Simulation summary

Formula, Symmetry, System, lab value, Method, Remark, Result
trigonal ZnHgS2, P3m1, -, -, optB88-vdW, -, calculated band gap 0.53 eV
tetragonal Na, I4/mmm, -, Na (Im-3m): Poisson's ratio = 0.32 (polycrystal), r²SCAN+SOC, -, C13 7.06 GPa; C33 9.00 GPa; C44 6.16 GPa; Hill-averaged Poisson ratio 0.338
rhombohedral SnPbFe3, R-3m, sheared by +5.4% between the [0001] and [1-100] axes, -, PBE, -, mean distance to the closest neighbouring atom 2.593 angstrom; minimum first-shell coordination distance d_min of Fe 2.496 angstrom; distance from Fe to its farthest first-shell neighbor 2.936 angstrom
hexagonal MoSSe, P-6m2, -, "MoSSe (P3m1): optical gap = 1.78 eV (film, 1 layer, 0 K, photoluminescence of the neutral exciton)", GW (G0W0@PBEsol), -, calculated band gap 1.05 eV
stannite-type HgCu2GeS4, -, "(001) in-plane biaxial strain of +2.25%, no out-of-plane cell relaxation", -, SevenNet-0+D3(BJ) (machine-learned potential), -, E(ε) − E(0) 10.30 meV/atom; half-trace of the in-plane stress tensor (compression negative) 3.531 GPa
LuBi2O4Cl, P4/mmm, -, -, MACE-MPA-0 (machine-learned potential), -, bulk modulus 69 GPa
monoclinic TiMoCN, Pm, -, -, r2SCAN, -, density 6.996 g/cm3; mean distance to the closest neighbouring atom 2.090 angstrom; unit cell dimension a 5.250 angstrom; b lattice parameter 3.028 angstrom; unit-cell parameter c 5.380 angstrom; lattice angle β of the conventional cell 109.5 °
C, -, "sheet, uniaxial strain of +1.5% parallel to the shortest primitive vector", -, PBE, -, lowest optical-branch frequency at the BZ center (negative for an imaginary mode) 870.9 cm^-1
Ag2Cu3InSn2, Pm, +1.5% shear strain between [001] and [010], -, r2SCAN, -, mean distance to the closest neighbouring atom 2.646 angstrom; minimum first-shell coordination distance d_min of In 2.746 angstrom; distance from In to its farthest first-shell neighbor 2.941 angstrom
rhombohedral SnGe5N8, R-3m, [1-100] axis strained uniaxially by -1%, -, PET-OMat-S (machine-learned potential), -, average volume per atom 10.7 Å³ per atom
tetragonal Al3AgRu4Ti2, P4mm, -, -, PBE, doubtful: it includes the strain energy of another functional's geometry, formation energy per atom -0.60 eV atom⁻¹
orthorhombic Au2ClI, Amm2, -, -, PBE+D3(BJ), -, bulk modulus 24 GPa
tetragonal ZrAl2CaO6, P4/mmm, -, -, PBEsol, -, formation energy per atom -3.03 eV atom⁻¹
trigonal Sc2Ge2Te5, P-3m1, -, -, optB88-vdW, -, average volume per atom 29.4 Å³ per atom
CsPbF2I, Pmmm, -, -, PBE, -, average volume per atom 32.3 Å³ per atom
hexagonal Co4GeSi, P-6m2, lattice fixed to that of Pd4GeSi, -, PBE, -, mean distance to the closest neighbouring atom 2.437 angstrom; mean first-shell distance at the Co site 2.777 angstrom
trigonal SnSi4C5, P3m1, -, -, r2SCAN, -, effective mass of electrons 0.33 mₑ
ZrW2, Fd-3m, -1.2% biaxial strain in the (001) plane, -, EAM (force field), -, E(ε) − E(0) 6.259 meV/atom; half-trace of the in-plane stress tensor (compression negative) -4.585 GPa
orthorhombic IrTiSi4, Amm2, -, -, PBEsol, -, average volume per atom 13.6 Å³ per atom
Tl2ClI, -, "sheet, +6% biaxial strain in its plane", -, PBE, doubtful, IP 5.57 eV
Ti3CrCN3, Cm, -2% uniaxial strain along [001], -, r2SCAN, -, magnetic moment per atom 0.21 μ_B/atom
orthorhombic GeZr3O8, C222, -, -, r2SCAN, -, formation energy per atom -3.16 eV atom⁻¹
trigonal Zn2SSe, P3m1, biaxially strained by +2.4% in the (0001) plane, -, PBEsol, -, out-of-plane strain normal to (0001) -1.488 %
PbCsI2Br perovskite, P4/mmm, -, "PbCsI2Br (P21/m): volume = 48.16 Å³/atom (295 K, diffraction)", revPBE+D3(BJ), -, average volume per atom 47.9 Å³ per atom
cubic ZrN, -, -, volume = 11.99 Å³/atom (diffraction), LAK, -, average volume per atom 12.4 Å³ per atom
trigonal Al2Ga3InAs6, P3m1, "(11-20) in-plane biaxial strain of +1%, no out-of-plane cell relaxation", -, r2SCAN, -, hole effective mass (harmonic mean over directions) 0.199 mₑ; E(ε) − E(0) 2.407 meV/atom; half-trace of the in-plane stress tensor (compression negative) 1.675 GPa
InGa2Al2Sb5, R3m, -, -, PET-OMat-S (machine-learned potential), -, average volume per atom 31.4 Å³ per atom
monoclinic Mo4As3P, C2, "(100) in-plane biaxial strain of +1%, no out-of-plane cell relaxation", -, LDA, -, "near-Fermi-level density of states (DOS, window half-width ≈ 0.2 eV) 0.681 states/eV per atom; E(ε) − E(0) 4.628 meV/atom; half-trace of the in-plane stress tensor (compression negative) 4.966 GPa"
MoW2S5Se, -, sheet, -, PBE, -, formation energy per atom -0.80 eV atom⁻¹
Au2BrF, I41md, -, -, PBE+D3(BJ), -, calculated band gap 0.78 eV
MgCuSbBr, P4/mmm, -, -, PET-OMat-S (machine-learned potential), -, C11 46.12 GPa; C12 50.98 GPa; C13 23.58 GPa; C33 142.5 GPa; C44 15.11 GPa
tetragonal Ag5V4, I4/mmm, lattice fixed to that of V4Zn5, -, PBEsol, -, mean distance to the closest neighbouring atom 2.501 angstrom; mean first-shell distance at the Ag site 2.765 angstrom